[revPBE] Bi1 Li1 O3 (space group R-3c): GH = 49.55 GPa, VRH Young's modulus = 124.7 GPa, elastic stiffness constant C11 = 158.3 GPa, elastic stiffness constant C12 = 58.30 GPa, elastic stiffness constant C13 = 55.84 GPa
[r2SCAN] Mn1 O3 Ti1 (space group R3c), (0001) in-plane biaxial strain of -3%: volume = 10 Å³ per atom [measured: unstrained Mn1 O3 Ti1 (R-3): volume = 10.89 Å³/atom (diffraction)]